Computed values

Crystal	Space group	Case	Functional	Remark	Electron affinity [eV]	observed
(100) K2NiF4-type Ba2ZrO4 surface	-	10.4 Å film	r²SCAN	-	0.77	-
YLuO3	R-3	(0001) surface, 19.8 Å film	HSE	-	0.86	-
SrTl2O2	R-3m	two-dimensional structure, 2 layers	r2SCAN+D4	-	2.86	-
(100) CuCd2InS4 surface	I-42m	14.1 Å film	r²SCAN	-	4.13	-
SnSe	P21/m	sheet, 1 layer	HISS	doubtful: the cells may differ in a second way, such as a distortion that only some of them made, so their differences needn't come from the stated change	3.16	SnSe (orthorhombic (GeS-type, Pnma)): electron affinity 4.03 eV ((100) face, photoemission plus optical absorption)
(100) Zn4STe3 surface	I-42m	8.8 Å film	PBEsol+D3	-	3.72	-
CdZnS2	-	(110)-oriented film, about 10 Å thick ({21-30} on the underlying hexagonal axes), with Te for the outermost S	HISS	-	3.70	-
(10-11) ilmenite-type zinc metatitanate surface	R-3	4.2 Å film	HISS	-	2.28	-
(110) Tl2HgBr4 surface	C2/m	8.4 Å film	AM05	-	3.17	-
Sr2ZnPBi	P21/m	(010) surface, 4.5 Å film	PBEsol+D3(BJ)	-	2.95	-
HfZrSe2Te2	Pm	two-dimensional structure, 1 layer	MVS	-	4.93	-
Ga4TeSeS2	-	two-dimensional structure	MS1	doubtful	3.60	-
Li2HfBr6	P-31m	two-dimensional structure, 1 layer	r2SCAN+D3(BJ)	-	3.82	-
Hf3S5Te	P31m	two-dimensional structure, 4 layers	r²SCAN	doubtful	4.96	-
(100) Sr2ZnNAs surface	P2_1/m	6.5 Å film	TM	-	1.83	-
(11-20) Hg3ZnTe4 surface	R3m	11.3 Å film	N12	-	4.08	-
SnPt3S8	-	neutral S vacancy (site 2 of 4) in a sheet, 36-atom cell	HSE03+SOC	-	5.14	-
HgVO3	P-1	two-dimensional structure, 2 layers	r2SCAN+D3(BJ)	-	5.51	-
(100) antimony oxysulfide surface	Cmc2_1	5.8 Å film	WC	doubtful: the cells may differ in a second way, such as a distortion that only some of them made, so their differences needn't come from the stated change	4.52	-
(100) In2AlN3 surface	I-4m2	5.1 Å film	HSE12	-	4.14	-
(10-10) Cs2SrMnBr6 surface	P-3m1	6.7 Å film	GGA-PBEsol	-	2.85	-
Rb4BeP2	R-3m	(11-20) surface, 8.6 Å film	r²SCAN	-	1.94	-
(010) K2HgSeTe surface	P2_1/m	9.1 Å film	HISS+SOC	-	2.47	-
CaMgCu2P2	P-3m1	(11-20) surface, 7.9 Å film	GGA-PBEsol	-	3.31	-